r²SCAN predicts that LiCaH$_3$ (space group P4/mbm, No. 127) has a cell volume per atom of 9.5 Å3/atom.

PBEsol gives Ba$_5$Pd$_4$As$_4$ (space group Immm, No. 71) a cell volume per atom of 26.8 Å3/atom.

r²SCAN gives Sr$_2$Cu$_2$O$_5$ (space group P4/mmm, No. 123) a cell volume per atom of 12.3 Å3/atom.

Measurements on YAlO3 (P63/mmc) find a volume of 12.34 Å³/atom (diffraction). r2SCAN+rVV10 gives hexagonal yttrium orthoaluminate (space group P6$_3$/mmc, No. 194) a cell volume per atom of 11.7 Å3/atom.

r²SCAN predicts that Ti$_2$Hg$_4$N (space group P-3m1, No. 164) has a cell volume per atom of 17.8 Å3/atom.

r²SCAN predicts that Nb5B8S2 (space group P-3m1) has a cell volume per atom of 11.3 Å3/atom.

r²SCAN predicts that Pt3In2 (space group R-3m) has a cell volume per atom of 18.9 Å3/atom.

r2SCAN+rVV10 gives BaCdOSe (space group P63mc) a cell volume per atom of 25.0 Å3/atom.

r²SCAN predicts that HoAl$_3$C$_3$ (space group P6$_3$/mmc, No. 194) has a cell volume per atom of 12.4 Å3/atom.

r²SCAN gives LiMgTa4O12 (space group Pmmm) a cell volume per atom of 11.7 Å3/atom.

r²SCAN gives Ra$_5$Cl$_2$F$_8$ (space group R3m, No. 160) a cell volume per atom of 22.9 Å3/atom.

r2SCAN+U predicts that NaNi$_3$O$_6$ (space group C2/m, No. 12) has a cell volume per atom of 11.5 Å3/atom.

r²SCAN predicts that the lithium strontium titanium sulfide Li2SrTiS4 (space group I-42m) has a cell volume per atom of 21.6 Å3/atom.

Experimentally, CuTe2Cl (P21/c) has a volume of 27.39 Å³/atom (diffraction). r2SCAN+rVV10 predicts that CuTe2Cl (space group P21/c) has a cell volume per atom of 27.2 Å3/atom.

r2SCAN+rVV10 predicts that ThNTe (space group I4/mmm, No. 139) (spin-restricted) has a cell volume per atom of 24.8 Å3/atom.

r²SCAN predicts that CaPd6Sb (space group Fm-3m) has a cell volume per atom of 16.4 Å3/atom.

When Li7O2Br3 (I4/mmm) is measured, the volume is 14.66 Å³/atom (diffraction). r²SCAN predicts that layered antiperovskite Li$_7$O$_2$Br$_3$ (space group I4/mmm, No. 139) has a cell volume per atom of 13.9 Å3/atom.

r2SCAN+rVV10 gives SrY2IrPt (space group Pmmn) a cell volume per atom of 27.5 Å3/atom.

BEEF-vdW predicts that Y$_2$ScNi$_2$ (space group R-3, No. 148) has a cell volume per atom of 21.4 Å3/atom.

r²SCAN gives Dy$_6$Ni$_{16}$Ga$_7$ (space group Fm-3m, No. 225) a cell volume per atom of 14.6 Å3/atom.

r2SCAN+rVV10 predicts that PbThI$_6$ (space group R-3, No. 148) has a cell volume per atom of 44.2 Å3/atom.

r²SCAN gives the Gd-Cu-Au-Pb compound Gd2CuAuPb2 (space group P3m1) a cell volume per atom of 24.0 Å3/atom.

r²SCAN gives PrGaO$_3$ (praseodymium gallate) (space group R-3c, No. 167) a cell volume per atom of 11.6 Å3/atom.

r2SCAN+rVV10 gives Cs$_3$Sr$_2$Al$_{10}$Ge$_2$ (space group I4/mmm, No. 139) a cell volume per atom of 31.3 Å3/atom.